DFT results

PBEsol run on huanzalaite (magnesium tungstate), +1.5% uniaxial strain along [100] finished: total energy per atom referenced to zero strain = 1.083 meV/atom, uniaxial stress σ (positive in tension) = 2.334 GPa
r2SCAN run on Ta2Cr2AlC3 in P63/mmc finished: total magnetic moment per atom = 0.37 μB/atom
PBEsol run on Au₂Hf in I4/mmm finished: ρ = 17.74 g/cm^3, average nearest-neighbor distance = 2.870 Å, length of lattice vector a = 3.519 Å, lattice parameter c = 8.651 Å, mean distance between the hafnium site and the 12 closest atoms = 2.986 Å [observed: a = 3.527, c = 8.663 Å (MoSi2 type)]
LDA run on Au₃V in Pm3̄m finished: B_0 = 179 GPa
PBEsol run on Li₂MoS₄ in Fd3̄m finished: heat of formation = -0.76 eV atom⁻¹
PBEsol run on MgHg4S2Se3 in R3m finished: atomic volume = 27.0 Å³ per atom
r2SCAN run on FeNiAl2 in P4/mmm finished: D(E) averaged from about 0.2 eV below to about 0.2 eV above E_F = 0.470 states/eV per atom, Fermi-surface average of v_F = 3.736 10⁵ m/s
r2SCAN run on AgO₂Rb₅Te in P4/mmm finished: G_VRH = 9.66 GPa, aggregate Young's modulus Y (VRH) = 25.23 GPa, elastic stiffness coefficient c11 = 39.16 GPa, elastic stiffness coefficient c12 = 8.57 GPa, elastic stiffness coefficient c13 = 13.84 GPa
r2SCAN run on Hf₂N₂Zr in R3m finished: length of lattice vector a = 3.219 Å, lattice parameter c = 23.45 Å, ρ = 11.28 g/cm^3, average nearest-neighbor distance = 2.269 Å, minimum distance from Zr to its nearest neighbors = 2.330 Å, longest Zr bond length in the first coordination shell = 2.330 Å
r²SCAN0 run on ordered AgInTe₁.₅Se₀.₅ in Pc finished: calculated E_gap = 2.00 eV
HSE06 run on LuZnPO in R-3m, +2.4% uniaxial strain along [0001] finished: mean transverse strain ε_trans = -0.446 %
optB88-vdW run on CdSe₃Sn₃Te in Amm2 (remark: doubtful: it includes the strain energy of another functional's geometry) finished: heat of formation = -0.47 eV atom⁻¹
rVV10 run on carbon disulfide (CS₂) in Pnma, at 1.5 GPa finished: atomic volume = 22.2 Å³ per atom
PBEsol run on ordered CdS₀.₂Se₀.₂Te₀.₆ in R3m, +1.5% biaxial strain in the (0001) plane finished: total energy per atom referenced to zero strain = 2.916 meV/atom, average in-plane stress (σ_xx + σ_yy)/2 (tensile > 0) = 1.118 GPa
PBEsol+U+SOC run on AgGdO₂ in R3̄m finished: maximum atom-resolved spin moment = 6.803 Bohr magnetons, magnitude of the largest atomic orbital magnetic moment = 0.009 Bohr magnetons
PBEsol run on BiS₄Tl₂Y in P2/m finished: atomic volume = 25.7 Å³ per atom
MS2 run on NiSe₃Sr in P6₃mc finished: calculated E_gap = 0.00 eV
r2SCAN run on CuKS₃U in Cmcm, +1.5% uniaxial strain along [001], other dimensions held finished: D(E) averaged from about 0.4 eV below to about 0.4 eV above E_F = 0.316 states/eV per atom, degree of spin polarisation around E_F = 99.99 %, maximum atom-resolved spin moment = 2.081 Bohr magnetons
BEEF-vdW run on AgBa₂Cu₄Sb₃ in P4̄m2 (remark: doubtful) finished: D(E) averaged from about 0.2 eV below to about 0.2 eV above E_F = 0.296 states/eV per atom
HSE06 run on Cd₆S₄SeTe in Cm finished: calculated minimum direct band gap = 1.207 eV
BEEF-vdW run on C₁₄H₂₀CuF₁₂N₂O₂ in P2/c (remark: doubtful: it includes the strain energy of another functional's geometry) finished: heat of formation = -0.67 eV atom⁻¹
RPA@r²SCAN run on CoGeV in P4/nmm (remark: doubtful: it includes the strain energy of another functional's geometry) finished: heat of formation = 0.03 eV atom⁻¹
r2SCAN run on Nb₂Se₃ in P2₁/m, +1.2% biaxial strain in the (100) plane finished: length of lattice vector a = 6.566 Å, lattice constant b = 3.513 Å, lattice parameter c = 9.394 Å, ρ = 6.693 g/cm^3, average nearest-neighbor distance = 2.582 Å, minimum distance from Se to its nearest neighbors = 2.515 Å [observed: Nb2Se3 (P21/m): a = 6.503, b = 3.434, c = 9.215 Å (diffraction, on the paper's own axes); unstrained Nb2Se3 (Mo2S3 type, P21/m): density = 7.012 g/cm³ (X-ray density, X-ray diffraction)]
OFR2 run on RuCu8 in I4/mmm finished: D(E) averaged from about 0.2 eV below to about 0.2 eV above E_F = 0.688 states/eV per atom